Simulation summary

We ran r2SCAN on the (111) surface of L12 YPt3 (Pm-3m) and found that its work function is 4.3 eV.
We ran r2SCAN on PdAlO4 (Cmmm, #65) and found that its volume is 10 Å³ per atom.
We ran PBEsol on a ZrRuB(201) slab (Pmma, #51) and found that its work function is 4.2 eV.
When Ca2AuC8 (R-3m, #166) is calculated with r2SCAN, the density is 3.96 g/cm³, the energy above competing phases is 61 meV/atom, the cohesive energy is 6.39 eV/atom and the states at Fermi level is 0.30 per eV per atom.
When GdLuScH3O3 (Imm2, #44) is calculated with HSE06, the volume is 11 Å³ per atom.
We ran r2SCAN+rVV10 on TeO2 (I41/a) and found that its formation energy is -1.1 eV per atom. Measurements on TeO2 (P43212) find a formation enthalpy of -322.7 kJ/mol (298.15 K).
We ran PBEsol on Zr5Cd4SnB8 (R3m, #160) and found that its formation energy is -0.8 eV per atom.
We ran r2SCAN+rVV10 on an AcVO4(001) slab (Pnma, #62) (remark: perhaps lowered by a distortion) and found that its surface energy is 0.9 J/m².